ScAlN2 [C2/m] was studied in hybrid DFT (HSE06), where its calculated lowest direct bandgap equals 2.874 eV.
VAsO5 [P-1] (+1% biaxial strain in the (001) plane) was studied in r2SCANh, where its calculated lowest direct bandgap equals 2.451 eV.
Within GW (G0W0@PBE), CaMg2Bi2 [P-3m1] ([0001] axis strained uniaxially by +1.5%) is found to have a calculated lowest direct bandgap of 1.093 eV.
Within PBE0@PBE, GaAlS3 [Cc] is found to have a calculated lowest direct bandgap of 4.093 eV.
Within mBJ, Na2H3CO4F [P2_1/m] (biaxially strained by -2% in the (010) plane) is found to have a calculated lowest direct bandgap of 8.506 eV.
Within HSE06@PBE, TaNbO5 [P2/m] (+2.25% shear strain between [010] and [100]) is found to have a calculated lowest direct bandgap of 4.170 eV.
Within DFT (r2SCAN), Pb3Zr2TiO9 [Amm2] (biaxially strained by -3% in the (100) plane) is found to have a calculated lowest direct bandgap of 3.136 eV.
VCoSi [F-43m] (uniaxial strain ∥ [001]: +3%, transverse dimensions constant) was studied in GW (G0W0@PBE), where its calculated lowest direct bandgap equals 1.621 eV.
RbH [Fm-3m] (in the KH lattice) was studied in HSE06@PBE, where its calculated lowest direct bandgap equals 3.680 eV.
BiNbO4 [Cmmm] (at 12 GPa) was studied in DFT-PBEsol, where its calculated lowest direct bandgap equals 1.012 eV. In experiments on BiNbO4 (P-1) at ambient pressure, the band gap is 3.36 eV (powder, diffuse reflectance).
Within PBE0@PBE, zircon (ZrSiO4) is found to have a calculated lowest direct bandgap of 7.975 eV.
Within DFT-PBEsol, Mg4CdSe5 [R3m] is found to have a calculated lowest direct bandgap of 1.515 eV.
Within HSE06@PBE, HfZrSi2O8 [I-4m2] (at 6 GPa) is found to have a calculated lowest direct bandgap of 7.568 eV.
Within DFT (r2SCAN), InGa4Al3N8 [Cm] ([001] axis strained uniaxially by +2%) is found to have a calculated lowest direct bandgap of 2.040 eV.
Within WC, alpha-GeTe [R3m] (at 6 GPa) is found to have a calculated lowest direct bandgap of 0.329 eV.
Within DFT-PBE, BiSbNb2Cl16 [C2] ([010] axis strained uniaxially by +3%) is found to have a calculated lowest direct bandgap of 1.601 eV.
Within DFT (r2SCAN), Rb5AgTe3 [P-62m] (at 2 GPa) is found to have a calculated lowest direct bandgap of 1.521 eV.
Within hybrid DFT (HSE06), cubic HfO2 [Fm-3m] is found to have a calculated lowest direct bandgap of 5.330 eV. In experiments on HfO2 (phase not stated), the smallest direct gap is 5.9 eV.
KBiHf2O6 [Pmm2] was studied in DFT (r2SCAN), where its calculated lowest direct bandgap equals 3.645 eV.
Within PBE+D3(BJ), MgB2F8 [P-3m1] is found to have a calculated lowest direct bandgap of 8.265 eV.
stishovite (SiO2) [P4_2/mnm] was studied in DFT-PBE, where its calculated lowest direct bandgap equals 4.879 eV. When SiO2 (P42/mnm) is measured, the optical gap is 8.75 eV (single crystal, 290 K, optical absorption threshold).
Within revPBE, Pb2TiSnO6 [Pmm2] ((001)-plane biaxial strain: +1%, cell clamped out of plane) is found to have a calculated lowest direct bandgap of 1.803 eV.
Within hybrid DFT (HSE06), SrCrO4 [I4_1/amd] is found to have a calculated lowest direct bandgap of 3.769 eV.
PbSnO2 [Cmc2_1] was studied in rVV10, where its calculated lowest direct bandgap equals 1.643 eV.